CaSnS2 (P4/mmm, no. 123)
functional: MS2
mean atomic volume: 24 A^3/atom

Sc3RhZn2 (P4/mmm, no. 123)
functional: DFT (r2SCAN)
mean atomic volume: 18 A^3/atom

Mg2Au4Se3S5 (P1, no. 1)
functional: DFT (PBEsol)
mean atomic volume: 20 A^3/atom

Hf3FeCo2Pt6 (C2/m, no. 12)
functional: MACE-MPA-0 (machine-learned potential)
mean atomic volume: 15 A^3/atom

TiTa5 (C2/m, no. 12)
functional: OFR2
mean atomic volume: 18 A^3/atom

Zn3MoN4 (Pmn2_1, no. 31)
functional: r²SCAN+SOC
mean atomic volume: 12 A^3/atom
measured: volume = 12.33 Å³/atom (295 K, diffraction)

ZnInAsSe (R3m, no. 160), ε_biax = +1% in the (0001) plane
functional: hybrid DFT (HSE06)
mean atomic volume: 26 A^3/atom

RbNaSe (P4/nmm, no. 129)
functional: GAM
mean atomic volume: 33 A^3/atom

Pb2SnSeS2 (C2/c, no. 15)
functional: DFT (r2SCAN)
mean atomic volume: 27 A^3/atom

monoclinic Cu2SiS3
functional: PBEsol+D3(BJ)
mean atomic volume: 17 A^3/atom

Ru5Cu3 (Amm2, no. 38)
functional: DFT (r2SCAN)
mean atomic volume: 13 A^3/atom

Sb3Ga2As5 (R3m, no. 160)
functional: DFT (LDA)
mean atomic volume: 28 A^3/atom

TiW2NbSi4 (Pmm2, no. 25)
functional: PET-OMat-S (machine-learned potential)
mean atomic volume: 15 A^3/atom

SeS2 (C2)
functional: HSE06+D3(BJ)
mean atomic volume: 25 A^3/atom

Cd2Be2S3Se (R3m, no. 160)
functional: MACE-MPA-0 (machine-learned potential)
mean atomic volume: 21 A^3/atom

CdHg2SSe2 (Cmc21)
functional: PET-OMat-S (machine-learned potential)
mean atomic volume: 29 A^3/atom